Relaxed structures from a DFT study of interstitial Ni in C (Fd-3m)

They can include metastable forms and reference structures, such as a clean host or a free molecule. Learned potentials proposed many of the starting structures, and made any amorphous part.

A periodic cell (C128Ni, charge +4, net moment 2 μB), relaxed in DD-RSH-CAM with forces of up to 0.31 eV/Å left:
129
Lattice="7.1195 -7.1195 0 7.1195 0 7.1195 0 -7.1195 7.1195" pbc="T T T"
C 4.889 -3.998 1.35
C 3.108 -2.226 1.334
C 1.329 -0.447 1.335
C 6.677 -5.786 1.35
C 7.57 -8.454 2.227
C 5.792 -6.676 2.232
C 4.01 -4.895 2.232
C 2.232 -3.116 2.227
C 6.667 -7.563 3.117
C 4.888 -5.785 3.119
C 8.438 -5.785 3.109
C 3.109 -4.007 3.117
C 6.667 -4.007 3.116
C 1.329 -2.225 3.114
C 4.888 -2.24 3.107
C 3.058 -0.497 3.063
C 7.586 -10.218 4.004
C 9.331 -8.473 4.003
C 5.791 -8.448 4.004
C 4.013 -6.674 4.006
C 7.567 -6.675 4.005
C 2.236 -4.896 4.005
C 5.792 -4.896 4.006
C 4.009 -3.123 4.005
C 6.676 -9.331 4.894
C 4.887 -7.561 4.895
C 8.437 -7.571 4.895
C 3.11 -5.785 4.895
C 6.665 -5.785 4.895
C 10.103 -5.768 4.912
C 1.343 -3.996 4.895
C 4.887 -4.009 4.894
C 8.435 -3.996 4.896
C 3.101 -2.239 4.894
C 6.676 -2.239 4.896
C 4.886 -0.576 4.885
C 7.599 -12.002 5.797
C 5.8 -10.204 5.796
C 9.351 -10.236 5.785
C 7.569 -8.455 5.786
C 11.115 -8.487 5.796
C 4.01 -8.448 5.785
C 2.236 -6.675 5.785
C 5.791 -6.674 5.784
C 9.319 -6.686 5.798
C 4.012 -4.896 5.784
C 7.565 -4.894 5.785
C 5.791 -3.122 5.785
C 6.672 -11.122 6.677
C 4.889 -9.331 6.682
C 8.448 -9.344 6.675
C 3.109 -7.563 6.673
C 6.667 -7.564 6.672
C 10.227 -7.567 6.679
C 1.343 -5.785 6.684
C 4.887 -5.785 6.671
C 8.435 -5.784 6.684
C 3.109 -4.006 6.674
C 6.667 -4.007 6.673
C 10.179 -3.952 6.728
C 4.889 -2.238 6.681
C 8.449 -2.226 6.677
C 6.72 -0.499 6.726
C 12.012 -5.788 6.809
C 7.587 -13.795 7.582
C 5.8 -12.003 7.597
C 9.351 -12.013 7.563
C 4.009 -10.218 7.582
C 7.569 -10.233 7.566
C 11.13 -10.236 7.562
C 2.232 -8.453 7.563
C 5.791 -8.454 7.563
C 9.347 -8.458 7.567
C 12.91 -8.474 7.583
C 4.01 -6.676 7.557
C 7.569 -6.677 7.564
C 11.117 -6.689 7.599
C 5.791 -4.895 7.557
C 9.331 -4.893 7.584
C 7.569 -3.116 7.564
C 4.889 -7.573 8.44
C 3.101 -5.786 8.441
C 6.677 -5.784 8.439
C 4.888 -3.998 8.44
C 8.448 -11.124 8.455
C 6.669 -9.345 8.454
C 10.228 -9.345 8.454
C 8.448 -7.566 8.454
C 12.008 -7.573 8.47
C 10.221 -5.784 8.469
C 8.449 -4.003 8.455
C 6.671 -2.225 8.455
C 9.332 -13.796 9.326
C 7.57 -12.013 9.346
C 11.116 -12.003 9.311
C 5.791 -10.236 9.345
C 9.347 -10.232 9.342
C 12.909 -10.217 9.326
C 4.008 -8.473 9.325
C 7.57 -8.457 9.343
C 11.129 -8.453 9.346
C 5.803 -6.688 9.31
C 9.351 -6.676 9.346
C 7.588 -4.894 9.326
C 4.89 -5.792 10.102
C 10.227 -11.122 10.231
C 8.448 -9.345 10.233
C 12.007 -9.33 10.226
C 6.673 -7.569 10.23
C 10.229 -7.564 10.236
C 8.462 -5.785 10.225
C 6.72 -3.953 10.181
C 11.033 -13.92 11.001
C 13.02 -11.904 11.009
C 9.319 -12 11.113
C 7.568 -10.235 11.123
C 11.116 -10.201 11.11
C 5.802 -8.488 11.112
C 9.351 -8.453 11.123
C 7.6 -6.688 11.111
Ni 12.008 -12.905 12.015
C 12.007 -10.993 12.013
C 10.221 -9.331 12.015
C 8.462 -7.574 12.014
C 6.802 -5.785 12.015
C 9.331 -10.215 12.907
C 7.588 -8.472 12.906
C 13.023 -13.903 13.02
C 11.003 -11.901 13.015

A periodic cell (C128Ni, charge +3, net moment 1 μB), relaxed in DD-RSH-CAM with forces of up to 0.23 eV/Å left:
129
Lattice="7.1195 -7.1195 0 7.1195 0 7.1195 0 -7.1195 7.1195" pbc="T T T"
C 6.679 -5.786 1.347
C 4.894 -4 1.347
C 3.102 -2.214 1.347
C 1.327 -0.441 1.336
C 7.56 -8.451 2.229
C 5.784 -6.674 2.232
C 4.006 -4.894 2.234
C 2.225 -3.11 2.236
C 6.671 -7.562 3.118
C 4.896 -5.785 3.12
C 8.441 -5.784 3.123
C 3.116 -4.005 3.118
C 6.679 -4.011 3.118
C 4.912 -2.256 3.1
C 1.327 -2.224 3.121
C 3.039 -0.481 3.081
C 7.573 -10.226 4.009
C 9.33 -8.472 4.009
C 5.784 -8.448 4.006
C 4.008 -6.672 4.008
C 7.559 -6.672 4.008
C 2.232 -4.895 4.006
C 5.786 -4.896 4.007
C 4.009 -3.126 4.003
C 4.906 -0.592 4.843
C 6.679 -9.334 4.893
C 4.896 -7.561 4.895
C 8.442 -7.557 4.896
C 3.119 -5.785 4.895
C 6.669 -5.782 4.898
C 1.343 -4.004 4.894
C 4.897 -4.008 4.895
C 8.421 -3.97 4.921
C 3.107 -2.242 4.892
C 6.692 -2.241 4.9
C 9.991 -5.595 5.083
C 7.589 -12.005 5.794
C 5.796 -10.213 5.795
C 9.346 -10.24 5.785
C 7.568 -8.453 5.783
C 11.116 -8.485 5.775
C 4.006 -8.446 5.786
C 2.232 -6.673 5.784
C 5.786 -6.673 5.784
C 9.315 -6.672 5.802
C 4.009 -4.896 5.784
C 7.551 -4.886 5.795
C 5.786 -3.119 5.785
C 6.681 -11.123 6.674
C 4.895 -9.333 6.68
C 8.46 -9.344 6.67
C 3.116 -7.562 6.674
C 6.68 -7.562 6.669
C 10.239 -7.558 6.674
C 1.345 -5.786 6.676
C 4.897 -5.785 6.671
C 8.422 -5.76 6.71
C 3.118 -4.009 6.671
C 6.665 -3.997 6.683
C 4.894 -2.233 6.676
C 8.443 -2.207 6.687
C 6.699 -0.471 6.698
C 12.011 -5.785 6.779
C 10.169 -3.909 6.771
C 5.801 -8.462 7.549
C 7.574 -13.789 7.573
C 5.797 -12.004 7.584
C 9.347 -12.015 7.56
C 4.012 -10.203 7.596
C 7.575 -10.235 7.563
C 11.126 -10.238 7.562
C 9.352 -8.457 7.561
C 12.899 -8.461 7.573
C 2.225 -8.445 7.569
C 4.009 -6.678 7.554
C 7.57 -6.679 7.564
C 11.117 -6.682 7.591
C 5.786 -4.895 7.561
C 9.323 -4.879 7.601
C 7.559 -3.108 7.572
C 6.686 -9.349 8.449
C 4.913 -7.578 8.424
C 8.467 -7.565 8.449
C 3.109 -5.789 8.439
C 6.693 -5.781 8.438
C 4.895 -4.004 8.447
C 8.46 -11.128 8.454
C 10.242 -9.346 8.453
C 12.014 -7.569 8.467
C 10.229 -5.78 8.472
C 8.444 -3.993 8.473
C 6.669 -2.221 8.459
C 9.331 -13.79 9.327
C 7.569 -12.016 9.346
C 11.118 -12.025 9.316
C 5.802 -10.25 9.336
C 9.352 -10.239 9.342
C 12.9 -10.227 9.339
C 4.05 -8.494 9.305
C 7.589 -8.466 9.333
C 11.125 -8.453 9.347
C 5.842 -6.708 9.282
C 9.349 -6.675 9.348
C 7.576 -4.894 9.34
C 4.913 -5.832 10.089
C 10.24 -11.126 10.241
C 8.467 -9.35 10.234
C 12.014 -9.333 10.23
C 6.706 -7.581 10.217
C 10.239 -7.563 10.236
C 8.467 -5.785 10.231
C 6.699 -3.982 10.21
C 4.129 -6.992 10.817
C 9.315 -11.997 11.125
C 12.999 -11.966 11.08
C 7.571 -10.236 11.119
C 11.117 -10.208 11.118
C 5.844 -8.518 11.089
C 9.35 -8.452 11.124
C 7.595 -6.684 11.116
Ni 11.713 -12.969 11.954
C 12.01 -11.02 12.015
C 10.229 -9.328 12.02
C 8.467 -7.569 12.015
C 6.753 -5.789 12.01
C 9.322 -10.198 12.921
C 7.576 -8.46 12.905
C 13.002 -13.833 12.957
C 10.991 -11.862 13.052

A periodic cell (C128Ni, charge +2, net moment 2 μB), relaxed in DD-RSH-CAM with forces of up to 0.14 eV/Å left:
129
Lattice="7.1195 -7.1195 0 7.1195 0 7.1195 0 -7.1195 7.1195" pbc="T T T"
C 6.653 -5.798 1.339
C 4.885 -4.019 1.348
C 3.106 -2.25 1.34
C 1.276 -0.509 1.296
C 7.538 -8.484 2.236
C 5.768 -6.687 2.236
C 3.994 -4.908 2.238
C 2.215 -3.134 2.237
C 6.652 -7.585 3.125
C 4.883 -5.797 3.126
C 8.317 -5.799 3.126
C 3.107 -4.021 3.127
C 6.653 -4.01 3.127
C 1.32 -2.251 3.127
C 4.894 -2.251 3.128
C 3.108 -0.588 3.132
C 7.556 -10.248 4.018
C 5.773 -8.465 4.017
C 9.321 -8.499 4.03
C 3.994 -6.686 4.015
C 7.522 -6.701 4.029
C 2.216 -4.908 4.015
C 5.768 -4.907 4.016
C 3.995 -3.134 4.017
C 6.666 -9.357 4.905
C 4.885 -7.575 4.904
C 8.443 -7.58 4.91
C 3.107 -5.797 4.902
C 6.653 -5.796 4.913
C 1.329 -4.019 4.904
C 4.886 -4.018 4.905
C 3.108 -2.251 4.914
C 6.668 -2.237 4.907
C 10.22 -5.796 5.039
C 8.397 -3.967 4.957
C 4.939 -0.509 4.958
C 7.555 -12.024 5.794
C 5.775 -10.245 5.798
C 9.332 -10.247 5.795
C 3.996 -8.466 5.794
C 7.551 -8.469 5.798
C 11.114 -8.484 5.815
C 2.215 -6.686 5.789
C 5.773 -6.688 5.794
C 9.32 -6.702 5.831
C 3.995 -4.907 5.789
C 7.538 -4.907 5.814
C 5.774 -3.128 5.794
C 6.666 -11.137 6.686
C 4.886 -9.357 6.686
C 8.446 -9.357 6.686
C 3.106 -7.584 6.672
C 6.665 -7.576 6.687
C 10.226 -7.585 6.702
C 1.319 -5.797 6.671
C 4.895 -5.795 6.671
C 8.438 -5.797 6.701
C 12.014 -5.798 6.701
C 3.108 -4.008 6.671
C 6.668 -4.015 6.686
C 10.226 -4.009 6.7
C 4.89 -2.236 6.685
C 8.446 -2.237 6.686
C 6.667 -0.459 6.686
C 9.321 -12.012 7.541
C 4.007 -6.698 7.542
C 7.538 -13.807 7.558
C 5.774 -12.025 7.578
C 3.996 -10.247 7.578
C 7.551 -10.244 7.574
C 11.115 -10.228 7.556
C 2.213 -8.483 7.559
C 5.775 -8.469 7.574
C 9.332 -8.466 7.578
C 12.893 -8.465 7.577
C 7.555 -6.689 7.578
C 11.114 -6.687 7.583
C 5.793 -4.905 7.557
C 9.334 -4.907 7.583
C 7.557 -3.128 7.577
C 3.106 -5.793 8.333
C 4.94 -3.963 8.413
C 8.444 -11.134 8.463
C 6.666 -9.356 8.466
C 10.228 -9.343 8.458
C 4.888 -7.577 8.464
C 8.447 -7.576 8.468
C 12.005 -7.575 8.467
C 6.68 -5.796 8.458
C 10.226 -5.797 8.47
C 8.448 -4.019 8.468
C 6.668 -2.237 8.464
C 9.218 -13.915 9.246
C 11.229 -11.908 9.239
C 7.523 -12.014 9.344
C 9.322 -10.215 9.343
C 4.007 -8.499 9.344
C 5.807 -6.699 9.343
C 5.773 -10.248 9.355
C 12.913 -10.228 9.354
C 7.555 -8.466 9.355
C 11.115 -8.46 9.355
C 9.335 -6.686 9.357
C 7.562 -4.907 9.355
Ni 10.233 -12.916 10.247
C 10.229 -11.007 10.242
C 8.439 -9.343 10.246
C 12.014 -9.343 10.244
C 6.68 -7.584 10.247
C 10.226 -7.573 10.245
C 5.018 -5.794 10.243
C 8.45 -5.797 10.245
C 6.681 -4.009 10.245
C 12.927 -12.013 11.148
C 7.539 -10.231 11.136
C 11.128 -10.214 11.147
C 5.793 -8.485 11.137
C 9.334 -8.46 11.136
C 7.562 -6.687 11.136
C 11.224 -13.926 11.252
C 9.223 -11.922 11.252
C 12.007 -11.135 12.027
C 10.225 -9.344 12.032
C 8.448 -7.575 12.024
C 6.68 -5.798 12.033
C 12.911 -13.807 12.934
C 11.127 -12.014 12.949
C 9.333 -10.23 12.933
C 7.557 -8.465 12.914

A periodic cell (C128Ni, charge +2, net moment 2 μB), relaxed in HSE06 with forces of up to 0.10 eV/Å left:
129
Lattice="7.1195 -7.1195 0 7.1195 0 7.1195 0 -7.1195 7.1195" pbc="T T T"
C 6.653 -5.797 1.339
C 4.885 -4.019 1.348
C 3.105 -2.25 1.34
C 1.28 -0.507 1.297
C 7.538 -8.482 2.234
C 5.769 -6.687 2.236
C 3.994 -4.908 2.237
C 2.215 -3.134 2.237
C 6.653 -7.584 3.126
C 4.883 -5.797 3.126
C 8.321 -5.799 3.126
C 3.107 -4.021 3.126
C 6.654 -4.009 3.128
C 4.894 -2.25 3.128
C 1.318 -2.249 3.125
C 3.107 -0.584 3.132
C 7.556 -10.247 4.017
C 5.773 -8.465 4.018
C 9.321 -8.499 4.03
C 3.994 -6.686 4.016
C 7.523 -6.699 4.03
C 2.216 -4.907 4.015
C 5.768 -4.907 4.016
C 3.995 -3.134 4.017
C 6.665 -9.357 4.906
C 4.885 -7.575 4.905
C 8.441 -7.581 4.91
C 3.106 -5.797 4.902
C 6.652 -5.796 4.914
C 1.327 -4.019 4.905
C 4.886 -4.018 4.905
C 3.108 -2.251 4.915
C 6.667 -2.237 4.908
C 10.221 -5.798 5.031
C 8.397 -3.967 4.955
C 4.938 -0.507 4.957
C 7.556 -12.026 5.796
C 5.776 -10.244 5.799
C 9.333 -10.249 5.795
C 3.995 -8.464 5.796
C 7.551 -8.47 5.8
C 11.116 -8.486 5.815
C 2.215 -6.687 5.789
C 5.772 -6.688 5.796
C 9.321 -6.7 5.827
C 3.995 -4.906 5.788
C 7.538 -4.906 5.812
C 5.775 -3.129 5.795
C 6.665 -11.138 6.686
C 4.885 -9.357 6.686
C 8.448 -9.357 6.686
C 3.105 -7.582 6.675
C 6.666 -7.575 6.686
C 10.228 -7.584 6.698
C 1.32 -5.798 6.674
C 4.892 -5.794 6.674
C 8.438 -5.796 6.699
C 12.012 -5.799 6.697
C 3.108 -4.009 6.673
C 6.668 -4.015 6.686
C 10.224 -4.01 6.698
C 4.891 -2.237 6.687
C 8.447 -2.237 6.686
C 6.668 -0.459 6.686
C 9.322 -12.012 7.546
C 4.007 -6.698 7.547
C 7.538 -13.807 7.56
C 5.771 -12.026 7.577
C 3.995 -10.248 7.577
C 7.55 -10.243 7.573
C 11.116 -10.228 7.558
C 2.213 -8.484 7.56
C 5.777 -8.469 7.573
C 9.333 -8.464 7.576
C 12.894 -8.465 7.578
C 7.556 -6.688 7.577
C 11.115 -6.688 7.583
C 5.794 -4.906 7.557
C 9.334 -4.908 7.583
C 7.557 -3.128 7.577
C 3.106 -5.793 8.34
C 4.938 -3.967 8.415
C 8.442 -11.132 8.462
C 6.665 -9.356 8.467
C 10.227 -9.343 8.457
C 4.889 -7.58 8.464
C 8.448 -7.575 8.467
C 12.005 -7.576 8.468
C 6.68 -5.795 8.459
C 10.226 -5.798 8.469
C 8.448 -4.018 8.467
C 6.668 -2.237 8.464
C 9.22 -13.912 9.248
C 11.227 -11.91 9.24
C 7.524 -12.014 9.344
C 9.322 -10.216 9.342
C 4.007 -8.498 9.345
C 5.806 -6.699 9.343
C 5.773 -10.248 9.355
C 12.912 -10.228 9.353
C 7.556 -8.465 9.354
C 11.114 -8.461 9.356
C 9.335 -6.686 9.357
C 7.562 -4.906 9.356
Ni 10.234 -12.917 10.244
C 10.228 -11.011 10.24
C 8.439 -9.344 10.246
C 12.013 -9.344 10.245
C 6.679 -7.584 10.247
C 10.226 -7.573 10.246
C 5.013 -5.795 10.243
C 8.45 -5.797 10.246
C 6.679 -4.009 10.244
C 12.925 -12.014 11.147
C 7.538 -10.229 11.137
C 11.126 -10.216 11.148
C 5.793 -8.485 11.138
C 9.335 -8.46 11.135
C 7.561 -6.687 11.136
C 11.225 -13.926 11.25
C 9.222 -11.921 11.249
C 12.009 -11.134 12.028
C 10.225 -9.343 12.033
C 8.448 -7.576 12.024
C 6.68 -5.798 12.032
C 12.914 -13.808 12.934
C 11.125 -12.015 12.945
C 9.333 -10.23 12.931
C 7.558 -8.466 12.914

A periodic cell (C128Ni, charge +1, net moment 1 μB), relaxed in HSE06 with forces of up to 0.17 eV/Å left:
129
Lattice="7.1195 -7.1195 0 7.1195 0 7.1195 0 -7.1195 7.1195" pbc="T T T"
C 6.682 -5.786 1.348
C 4.894 -3.996 1.349
C 3.116 -2.224 1.335
C 1.336 -0.445 1.335
C 7.563 -8.455 2.225
C 5.784 -6.676 2.232
C 4.003 -4.894 2.233
C 2.225 -3.115 2.226
C 6.674 -7.565 3.116
C 4.895 -5.785 3.119
C 8.441 -5.786 3.108
C 3.117 -4.005 3.117
C 6.674 -4.005 3.116
C 1.336 -2.226 3.115
C 4.895 -2.234 3.108
C 3.069 -0.493 3.067
C 7.58 -10.221 4
C 5.784 -8.451 4.005
C 9.328 -8.469 4.001
C 4.005 -6.675 4.006
C 7.556 -6.676 4.005
C 2.231 -4.894 4.004
C 5.783 -4.895 4.006
C 4.005 -3.119 4.005
C 6.682 -9.336 4.894
C 4.895 -7.564 4.895
C 8.441 -7.574 4.894
C 3.119 -5.785 4.895
C 6.672 -5.785 4.895
C 10.102 -5.782 4.901
C 1.349 -3.998 4.894
C 4.896 -4.007 4.895
C 8.441 -3.996 4.896
C 3.11 -2.234 4.894
C 6.682 -2.234 4.895
C 4.899 -0.556 4.891
C 7.597 -12.007 5.794
C 5.794 -10.212 5.794
C 9.346 -10.234 5.784
C 4.004 -8.452 5.784
C 7.561 -8.456 5.784
C 11.114 -8.477 5.793
C 2.232 -6.676 5.785
C 5.783 -6.675 5.783
C 9.308 -6.685 5.794
C 4.005 -4.895 5.783
C 7.556 -4.894 5.785
C 5.784 -3.118 5.784
C 6.677 -11.127 6.677
C 4.894 -9.337 6.68
C 8.455 -9.345 6.674
C 3.117 -7.565 6.673
C 6.673 -7.565 6.673
C 10.233 -7.563 6.676
C 1.349 -5.786 6.682
C 4.895 -5.785 6.671
C 8.44 -5.784 6.683
C 3.117 -4.005 6.673
C 6.673 -4.004 6.673
C 10.186 -3.953 6.724
C 4.896 -2.234 6.68
C 8.455 -2.224 6.675
C 6.723 -0.491 6.721
C 12.006 -5.779 6.806
C 7.58 -13.797 7.581
C 5.792 -12.005 7.599
C 9.345 -12.014 7.563
C 3.999 -10.218 7.582
C 7.565 -10.235 7.566
C 11.123 -10.234 7.562
C 2.225 -8.454 7.564
C 5.784 -8.456 7.561
C 9.342 -8.455 7.565
C 12.907 -8.469 7.579
C 4.004 -6.676 7.557
C 7.561 -6.675 7.563
C 11.113 -6.686 7.599
C 5.784 -4.894 7.558
C 9.325 -4.892 7.582
C 7.563 -3.116 7.564
C 4.895 -7.573 8.441
C 3.108 -5.786 8.44
C 6.682 -5.784 8.441
C 4.896 -3.998 8.441
C 8.455 -11.126 8.455
C 6.675 -9.345 8.454
C 10.235 -9.345 8.454
C 8.455 -7.564 8.454
C 12.015 -7.573 8.468
C 10.227 -5.785 8.469
C 8.455 -4.005 8.456
C 6.676 -2.225 8.454
C 9.327 -13.796 9.329
C 7.561 -12.015 9.346
C 11.113 -12.005 9.312
C 5.784 -10.234 9.346
C 9.342 -10.235 9.344
C 12.907 -10.221 9.328
C 3.999 -8.47 9.327
C 7.566 -8.456 9.342
C 11.123 -8.456 9.346
C 5.794 -6.684 9.31
C 9.345 -6.675 9.346
C 7.58 -4.893 9.328
C 4.893 -5.788 10.11
C 10.233 -11.127 10.233
C 8.455 -9.345 10.235
C 12.016 -9.336 10.227
C 6.679 -7.563 10.23
C 10.237 -7.565 10.236
C 8.469 -5.785 10.227
C 6.723 -3.962 10.187
C 11.02 -13.892 11.002
C 13.012 -11.918 11.019
C 9.309 -12.005 11.116
C 7.561 -10.235 11.124
C 11.115 -10.213 11.114
C 5.796 -8.479 11.111
C 9.347 -8.456 11.124
C 7.598 -6.684 11.113
Ni 11.992 -12.902 12.03
C 12.028 -11.014 12.001
C 10.23 -9.337 12.015
C 8.469 -7.573 12.014
C 6.799 -5.788 12.015
C 9.326 -10.219 12.909
C 7.581 -8.47 12.908
C 13.026 -13.891 13.002
C 10.998 -11.927 13.032
